Within r2SCAN meta-GGA, a neutral Pt-on-Ge antisite (7-fold site) in Y2PtAl6Ge4 (R-3m) (52-atom cell, from the pure elements) is found to have a formation energy of -1.18 eV.
silicon diselenide (P-4m2, tetragonal) was studied in PET-OMat-S+D3(BJ) (machine-learned potential), where its volume equals 24.1 Å³/atom. In the lab, SiSe2 (Ibam) shows a volume of 28.25 Å³/atom (diffraction).